First-principles data

| formula | space group | system | theory | remark | result | experimental value |
|---|---|---|---|---|---|---|
| ZrHfPd$_{2}$Si$_{4}$ | Pm | - | PET-OMAD-S (machine-learned potential) | - | shear modulus (Hill average) 40.90 GPa; Young's modulus (Hill average) 111.9 GPa; Poisson's ratio (Hill average) 0.368; longitudinal speed of sound in a polycrystal 5.003 km/s; transverse speed of sound in a polycrystal 2.289 km/s; elastic Debye temperature 306.0 K | - |
| FeCo2Ga4 | I4/mmm | - | PBEsol | - | lattice constant a 5.603 Å; density 8.410 g/cm³; mean distance to the nearest neighbour 2.439 Å; shortest distance from Ga to its first shell of neighbours 2.439 Å; longest distance from Ga to its first shell of neighbours 2.439 Å | - |
| BaAl$_{2}$Ti$_{2}$O$_{8}$ | P$\bar{3}$ | - | PBEsol | doubtful | mean electron mass 5.18 electron masses | - |
| KUF$_{6}$ | R$\bar{3}$ | - | HSE06 | doubtful | lowest optical phonon at the zone centre (negative if imaginary) 47.72 cm⁻¹ | - |
| Ca$_{2}$Rh$_{3}$Pt | R$\bar{3}$m | - | PET-OMat-S (machine-learned potential) | - | volume 18 Å³ per atom | - |
| Sc$_{3}$Ni$_{2}$Ag | P4/mmm | (100)-plane biaxial strain: +1.2% | PBEsol | - | density of states within about 0.2 eV of the Fermi level 0.742 states/eV per atom; energy relative to the unstrained cell 1.736 meV/atom; mean in-plane stress, positive in tension 1.610 GPa | - |
| CdCuO$_{2}$ | I$\bar{4}$2d | - | PBEsol | - | net moment 0.2 μB per atom | - |
| Na$_{3}$NpO$_{4}$ | Fmmm | - | SevenNet-l3i5 (machine-learned potential) | - | energy of formation -2.3 eV per atom | - |
| MgHg$_{2}$F$_{6}$ | P$\bar{3}$1m | - | mTASK | - | calculated smallest direct gap 3.740 eV | - |
| Mo$_{6}$SnPb | Pm$\bar{3}$ | - | HSE06 | - | calculated band gap 0.0 eV | - |
| SrScAgTe3 | Cmcm | - | MACE-MPA-0+D3(BJ) (machine-learned potential) | - | elastic Debye temperature 200.2 K | - |
| 3R-WS2 | R3m | - | r2SCAN+D3(BJ) | - | hole mass (harmonic mean over directions) 0.640 m_e | WS2 (single layer, P63/mmc): hole mass 0.4 m_e (monolayer, film, 110 K, ARPES) |
| Cu$_{2}$ScInO$_{4}$ | R$\bar{3}$m | - | PBEsol | - | energy of formation -1.8 eV per atom | - |
| Au2MnSiSe4 | I-42m | - | PBEsol | - | density of states within about 0.2 eV of the Fermi level 0.069 states/eV per atom; spin polarisation near the Fermi level 56.94 %; largest spin moment on one atom 4.062 μB | - |
| Ti$_{2}$CoPtSi$_{2}$ | R3m | - | PBEsol | - | density of states within about 0.2 eV of the Fermi level 0.652 states/eV per atom | - |
| wurtzite HgTe | - | - | LDA | - | volume 33 Å³ per atom | HgTe (F-43m): volume 33.50 Å³/atom (diffraction) |